* RbAuS3 in C2/c: AMSET without the carriers' screening of phonons (r2SCAN's bands fitted to HSE06's, with spin-orbit coupling) fraction of hole scattering due to polar phonons in the pure crystal at 600 K 90 %, ratio of the maximum p-type power factor along the best axis to the worst-axis power factor at the same carrier concentration (AMSET, 600 K) 4.7, p-type PF_max (AMSET, best axis, 600 K) 5.5 μW/(cm K²), AMSET-predicted p-type electrical conductivity at a carrier density of 10¹⁹ cm⁻³ and T = 600 K 1 S/cm, μp from AMSET at 600 K and 10¹⁹ holes/cm³ 1 cm² V⁻¹ s⁻¹
* Y2Cu2Sn in #127: r²SCAN formation enthalpy -0.49 eV atom⁻¹
* ordered Mg0.25Hg0.75Te in #215: r2SCAN+rVV10 ε(0) 18.0
* Ti3Ni4Al2 in #164: phonons alone in PBEsol, at 300 K electron mean free path at 300 K 2.1 nm
* Ag2BeSnSe4 in #82, temperature: 300: HSE largest principal value of the lattice thermal conductivity tensor at 300 K (HSE06, phonon BTE) 1.34 W/m·K, HSE06-BTE average κ_lat at 300 K with no isotope scattering 1.30 W/m·K, proportion of heat-carrying phonon scattering due to 4-phonon interactions at 300 K (Peierls-Boltzmann equation, HSE06 hybrid functional) 26.7 %, phonon mean free path at 50% cumulative lattice thermal conductivity at 300 K (BTE, HSE06) 49.5 nm, κ_lat (a axis, 300 K, HSE06 BTE) 1.34 W/m·K, κL along b at 300 K (BTE, HSE06) 1.34 W/m·K
* Mo7B3 in P63mc: r²SCAN calculated energy gap 0.00 eV
* CaCd3O4 in #65: HSE calculated minimum direct band gap 1.59 eV, calculated energy gap including spin-orbit interaction 1.58 eV, calculated density 6.95 g/cm3, formation energy with respect to competing phases 3 meV atom⁻¹
* LiTi2S4 in #12: phonons alone in r2SCAN, at 300 K electron mean free path λ at 300 K (r2SCAN, with any SOC correction) 3.0 nm, phonon-limited electrical resistivity at 300 K (r2SCAN, including any spin-orbit correction) 75.82 uOhm cm
* NaLi2Pb3 in P6/mmm: r²SCAN calculated density 6.59 g/cm3, formation energy with respect to competing phases 102 meV atom⁻¹, cohesive energy (E_coh) 2.32 eV atom⁻¹, density of states at the Fermi energy 0.40 per eV per atom
* WC-type VN in P-6m2: r2SCAN, from the optical spectrum ωp,intra 1.62 eV; vs measured: VN (Fm-3m): plasma energy 6.4 eV (film, 300 nm, spectroscopic ellipsometry)
* MgZr2Ga2 in P4/mbm, (310) surface: r²SCAN work function Φ 3.93 eV
* Ba2PbCeO6 in #148, element: O, hole: whole: r2SCAN, with a whole hole first inflection point of the O K-edge with a full core hole 529.4 eV, full-core-hole first-peak position in O 1s XAS 530.1 eV, σ_abs at the first O K-edge XAS peak (FCH) 0.586 Mb, energy of the strongest O K-edge peak (full core hole) 533.2 eV
* NbVC in #156: r²SCAN intrinsic resistivity at 300 K 28.7 uOhm cm
* Ta2W5 in #139, spin-orbit: if heavy: the Boltzmann equation for a metal (r2SCAN, scaled by Ziman's formula, with PBEsol's spin-orbit correction) phonon contribution to the resistivity at 77 K from Ziman's formula with the r2SCAN functional and any spin-orbit coupling (SOC) correction 0.59 uOhm cm
* six-layer hexagonal BaRuO3: r²SCAN highest magnetic moment on any atom 1.15 μ_B, μ0M 0.35 T, Fermi-level spin polarization magnitude 100 %, energy gain of the FM state over the most stable alternative spin configuration 15 meV per magnetic atom; vs measured: BaRuO3 (3C cubic perovskite, Pm-3m): saturation moment per atom 0.16 μB
* olivine-type LiScGeO4, (010)-oriented surface: r²SCAN (remark: may be polar) surface energy 1.41 J/m^2
* Cu2CdSnSeS3 in #8, (100)-oriented surface: r2SCAN+rVV10 (remark: may be polar) surface energy 0.62 J/m^2
* YAlSe3 in #14: r²SCAN calculated density 4.23 g/cm3, formation energy with respect to competing phases 47 meV atom⁻¹, cohesive energy (E_coh) 4.61 eV atom⁻¹
* Rh2In3 in #164: r²SCAN cell volume per atom 19.2 Å³ per atom
* TiP in #225: r²SCAN cell volume per atom 15.5 Å³ per atom
* Cs4P2Se9 in #15, (010)-oriented surface: r²SCAN VBM depth below vacuum 4.44 eV
* ordered In0.5Al0.5N in #26: r2SCAN+rVV10 with independent particles and HSE06's gap, at long wavelengths Δn(ω→0) in the IPA 0.058, independent-particle refractive index in the long-wavelength limit 2.26
* Y2W2C3 in C2/m, (31-1) surface: r²SCAN work function Φ 3.48 eV
* TbTeBr in Pmmn: r²SCAN cell volume per atom 36.5 Å³ per atom